Computed values

[GGA-PBEsol] ordered AlP0.5Sb0.5 (space group P3m1): calculated widest gap near the Fermi level = 0.226 eV, calculated gap between filled and empty levels = 0.226 eV
[GGA-PBEsol] AlP, (110) film, about 10 Å thick: ionization energy = 5.7 eV
[GGA-PBE] PdPtGeSi (space group Pmn21): volume = 16 Å³ per atom
[HSE06@PBE] RbBSe3 (space group P21/c), (010) surface, 18.4 Å film: ionization energy = 4.4 eV
[GGA-PBE] TiNbC2 (space group R-3m), (10-10) surface, 4.5 Å film: mean distance to the nearest neighbour = 2.031 Å, distance between the film's outermost nuclei = 3.421 Å, shortest distance between two atoms = 2.001 Å
[GGA-PBEsol] ordered Mg0.6Zn0.4O (100) surface (space group C2/m), film thickness 8.7 Å: surface energy = 2.6 J/m²
[GGA-PBEsol] YAgTe2 (100) surface (space group P-421m), film thickness 17.3 Å: mean distance to the nearest neighbour = 2.828 Å, distance between the film's outermost nuclei = 17.33 Å, shortest distance between two atoms = 2.683 Å
[GGA-PBE] In2PN (space group P-4m2), As substituting for P, 1 in 8: lattice constant a = 3.903 Å, lattice constant c = 5.510 Å, mean distance from the doped site to its 4 nearest neighbours = 2.583 Å, change in volume per atom = 0.719 %
[DFT-LDA] tungsten mononitride (10-10) surface (space group P63mc), film thickness 10.1 Å: density of states within about 0.4 eV of the Fermi level = 0.622 states/eV per atom
[SevenNet-0 (machine-learned potential)] GeSn2SiO8 (space group Pmmm): formation energy = -1.8 eV per atom
[SCAN] In4SeS3 (space group Pm-3m) (remark: doubtful: it includes the strain energy of another functional's geometry): energy of mixing from InSe and InS in the Fm-3m structure = 7.706 meV/atom
[DFT-LDA] SnGe (space group F-43m) (remark: doubtful: it includes the strain energy of another functional's geometry): formation energy = 0.1 eV per atom
[r2SCAN+D4] In2Ga3AlSb5As (space group Cm) (remark: doubtful: it includes the strain energy of another functional's geometry): energy of mixing from In2Ga3AlAs6 and In2Ga3AlSb6 in the Cm structure = 17.10 meV/atom
[GGA-PBE] CoCuSi4 (space group R-3m): volume = 14 Å³ per atom
[GGA-PBEsol] InAlO3 (100) surface (space group C2/m), film thickness 6.3 Å: mean distance to the nearest neighbour = 1.855 Å, distance between the film's outermost nuclei = 4.166 Å, shortest distance between two atoms = 1.779 Å
[HSE] CoTa2O6 (space group P42/mnm), (001) surface, 18.0 Å film: calculated band gap = 3.7 eV; vs expt.: bulk CoTa2O6 (trirutile, P42/mnm): band gap = 3.22 eV (powder, UV-Vis diffuse reflectance)
[DFT-LDA] K2NiAs2 (100) surface (space group Cmcm), film thickness 12.8 Å: surface energy = 0.4 J/m²
[MS2] orthorhombic germanium monosulfide (space group Pnma): calculated widest gap near the Fermi level = 1.227 eV, calculated gap between filled and empty levels = 1.227 eV; vs expt.: band gap = 1.6 eV
[DFT-LDA] ordered Si0.5Ge0.5 (space group Amm2), boron on the silicon site (next to 4 Ge), biaxially strained by -1.2% in the (100) plane ({110} in cubic notation), substituted fraction 1/16 (remark: doubtful: it includes the strain energy of another functional's geometry): substitution energy = 0.9 eV
[GGA-PBE] α-quartz silicon dioxide (0001) surface, film thickness 7.3 Å: ionization energy = 8.5 eV; vs expt.: SiO2 (amorphous): ionisation energy = 9.4 eV
[PET-OMAD-S (machine-learned potential)] rhombohedral germanium monotelluride (11-20) surface, film thickness 8.5 Å: surface energy = 0.3 J/m²
[PBE+D3(BJ)] SnO2 (space group P-3m1), sheet, 3 layers: mean distance to the nearest neighbour = 2.119 Å, height between the outermost atoms = 11.23 Å, mean spacing of the layers = 4.601 Å
[MACE-MPA-0 (machine-learned potential)] IGZO (space group R3m), neutral antisite indium on the gallium sublattice, 28-atom supercell, referenced to the pure elements: formation energy = 1.3 eV
[GGA-PBEsol] PtNiSi2 (100) surface (space group Pmn21), film thickness 3.5 Å: surface energy = 1.9 J/m²
[r2SCAN+D3(BJ)-ATM] ordered Sc0.8In0.2N (110) surface (space group I4/mmm), film thickness 9.1 Å: ionization energy = 3.9 eV
[GGA-PBEsol] ordered In1.5Ga0.5O3 (space group R3), neutral antisite indium on the gallium sublattice, calculated in a cell of 40 atoms: mean outward shift of the defect site's first shell of neighbours = 0.120 Å, largest shift of a host atom = 0.153 Å
[GGA-PBE] cubic zinc(II) selenide: volume = 24 Å³ per atom; vs expt.: volume = 22.76 Å³/atom (diffraction)
[GGA-PBEsol] titanium, (0001) surface slab, thickness of about 12 Å, with substitution of the outermost Ti by Al: mean distance to the nearest neighbour = 2.827 Å, height between the outermost atoms = 9.133 Å, distance from a replaced site to the nearest atom of the rest of the film = 2.848 Å
[HSE] SiC3 (space group C2): calculated band gap = 3.1 eV
[GGA-PBE] NiCu (110) surface (space group Pm-3m), film thickness 4.0 Å: magnetic moment = 0.2 μB per atom
[PET-MAD-S 1.6 (machine-learned potential)] KTl2Li3I3Br3 (space group Cm): formation energy = -1.5 eV per atom
[GGA-PBEsol] titanium monosilicide (010) surface (space group Cmmm), film thickness 4.1 Å: density of states within about 0.2 eV of the Fermi level = 0.531 states/eV per atom